formula & symmetry & system & experiment & functional & remark & result \\
\hline
(100)-oriented TiTa$_2$W$_3$ surface & P2/m & 11.2 Å film & - & DFT-PBEsol & - & work function 3.89 eV \\
WMoS3Se & Cm & sheet, 3 layers & - & PBE+D3(BJ) & doubtful & ionization energy 5.58 eV \\
Cs$_2$AgAuO$_2$ & Fmmm & - & - & DFT-PBE & doubtful: it includes the strain energy of another functional's geometry & enthalpy of formation -0.83 eV atom⁻¹ \\
LaYO$_3$ (lanthanum yttriate) & P$\bar{3}$m1 & nitrogen incorporated on the oxygen sublattice (next to 4 Y), 5.56% N & - & BLYP & - & total spin moment per cell 1.002 μ_B; largest local spin magnetic moment μ$_{spin}$ 0.431 μ_B \\
(11$\bar{2}$0)-oriented In$_4$AlAs$_2$Sb$_3$ surface & R3m & 6.8 Å film & - & DFT-PBE & - & ionization energy 4.78 eV \\
ZrTi2N3 & Immm & (001) surface, 9.3 Å film & - & DFT (LDA) & - & DOS within ~0.2 eV of E$_F$ 0.372 states/eV per atom \\
TaNbRu2 & P4/mmm & (110) surface, 6.5 Å film & - & DFT-PBEsol & doubtful: it includes the strain energy of another functional's geometry & surface energy 2.73 J/m² \\
Sr$_4$PtAu$_3$As$_4$ & P6$_3$/mmc & neutral hydrogen interstitial, 24-atom cell, from the pure elements & - & DFT (LDA) & doubtful: it includes the strain energy of another functional's geometry & defect formation energy -0.07 eV \\
CdO & Fm-3m & (001) surface, 4.7 Å film & - & DFT-PBEsol & - & work function 4.97 eV \\
Y2ScAlO6 & P-6m2 & (11-20) surface, 5.3 Å film & - & DFT (LDA) & - & calculated electronic band gap 2.92 eV \\
(100)-oriented Nb$_2$W$_3$Mo$_2$ surface & C2/m & 4.9 Å film & - & DFT-PBE & - & work function 3.40 eV \\
FeCoNi & Imm2 & - & - & EAM (force field) & - & V/N 11.2 A^3/atom \\
TiNiSi$_2$ & P4/mmm & - & - & DFT-PBEsol & - & single-crystal elastic constant C33 281.7 GPa; single-crystal elastic constant C44 54.08 GPa \\
rhombohedral CsGeBr3 & R3m & (11-20) surface, 12.0 Å film & - & PBE+D3 & - & ionization energy 5.71 eV \\
Sb2SeTe2 & R3m & sheet, 1 layer & bulk Sb2SeTe2 (alloy, R-3m): band gap 0.42 eV (98 K, FTIR) & HSE06@PBE & - & calculated electronic band gap 1.18 eV \\
arsenopyrite (iron sulfarsenide) & - & (010) surface, 11.2 Å film & bulk FeAsS (P21/c): band gap 0.78 eV & DFT-PBE & doubtful: the gap is so narrow that the bands may be crossed or inverted & calculated electronic band gap 0.10 eV \\
In$_6$PSb$_5$ & P$\bar{3}$m1 & - & - & PET-OMAD-S (machine-learned potential) & - & G$_H$ 16.89 GPa; polycrystalline Young's modulus (Hill) 45.95 GPa; single-crystal elastic constant C11 81.34 GPa; single-crystal elastic constant C12 34.35 GPa; single-crystal elastic constant C13 48.09 GPa; single-crystal elastic constant C33 69.69 GPa \\
CsB$_3$C$_5$ & Amm2 & neutral native cesium interstitial, 36-atom cell & - & DFT (LDA) & - & DOS within ~0.4 eV of E$_F$ 0.149 states/eV per atom \\
FeB$_4$ (iron tetraboride) & Pnnm & (010) surface, 7.9 Å film & - & PET-OMat-S (machine-learned potential) & - & surface energy 3.81 J/m² \\
Si$_3$H & P$\bar{3}$m1 & 2D form, 1 layer & - & DFT (LDA) & - & enthalpy of formation 0.03 eV atom⁻¹ \\
ordered GaAs$_{0.75}$P$_{0.25}$ & P$\bar{4}$3m & - & - & PBE+D3 & - & G$_H$ 44.68 GPa; polycrystalline Young's modulus (Hill) 111.3 GPa; alloy formation enthalpy from the F$\bar{4}$3m parent compounds GaAs and GaP 5.644 meV atom⁻¹; ν (Hill average) 0.246; empirical-model Hv 6.747 GPa; longitudinal wave velocity of the polycrystalline aggregate 5.228 km/s \\
Te$_3$MoO$_{12}$ & P4/mmm & - & - & SCAN & doubtful & DOS within ~0.4 eV of E$_F$ 0.072 states/eV per atom \\
ordered Ga$_{0.75}$Al$_{0.25}$N & C2/m & neutral aluminum vacancy, 32-atom cell & - & DFT-PBE & - & mean outward relaxation of the nearest neighbours around the defect 0.186 Å; greatest distance moved by any host atom 0.202 Å \\
(11$\bar{2}$0)-oriented NbVC surface & P3m1 & 4.5 Å film & - & DFT-PBE & - & DOS within ~0.2 eV of E$_F$ 0.931 states/eV per atom \\